Simulation summary

We ran r2SCAN meta-GGA on Cu4In3AlO8 [P2/m, #10] (under an applied pressure of 6 GPa) and found that its theoretical smallest direct gap is 1.052 eV.

When Li3Sb [Fm-3m] (-1.2% biaxial strain in the (111) plane) is calculated with B3LYP, the theoretical smallest direct gap is 3.602 eV. As measured, Li3Sb (Fm-3m) has a smallest direct gap of 3.1 eV (film, optical).

We ran PBE0 on PbZrO2Se [P4/mmm, #123] (under an applied pressure of 3 GPa) and found that its theoretical smallest direct gap is 2.207 eV.

We ran GGA-PBEsol on Mg4SSeTe2 [P-42m, #111] (under biaxial strain of +1% in the (001) plane, other dimensions fixed) and found that its theoretical smallest direct gap is 1.755 eV.

When Ga3P2As [P3m1, #156] (biaxial ε_∥ = -1.6%, (0001) plane) is calculated with HSE06@PBE, the theoretical smallest direct gap is 2.227 eV.

When YScSi2O7 [C2, #5] is calculated with HSE06 hybrid DFT, the theoretical smallest direct gap is 6.684 eV.

When SrZnOTe [Cmcm, #63] is calculated with r2SCAN meta-GGA, the theoretical smallest direct gap is 0.945 eV.

We ran r2SCAN meta-GGA on SnGe7Se8 [Cm, #8] and found that its theoretical smallest direct gap is 1.109 eV.

When copper(I) sulfide [Pn-3m, #224] is calculated with B3PW91, the theoretical smallest direct gap is 2.823 eV. As measured, Cu2S (γ) has a smallest direct gap of 1.7 eV (film, 300 K, transmission and reflection).

We ran TPSS on cubic hafnia [Fm-3m, #225] and found that its theoretical smallest direct gap is 3.953 eV. In experiments on HfO2 (monoclinic, P21/c), the smallest direct gap is 5.61 eV (powder, 300 K, diffuse reflectance).

We ran HSE06@PBE on Mg3ZnO4 [P4/mmm, #123] (-4.5% [001] uniaxial strain) and found that its theoretical smallest direct gap is 5.899 eV.

When baddeleyite-type TiO2 [P21/c] (+1.6% biaxial strain in the (001) plane) is calculated with DFT-LDA, the theoretical smallest direct gap is 2.204 eV. Measurements on unstrained TiO2 (anatase, I41/amd) find a smallest direct gap of 3.5 eV.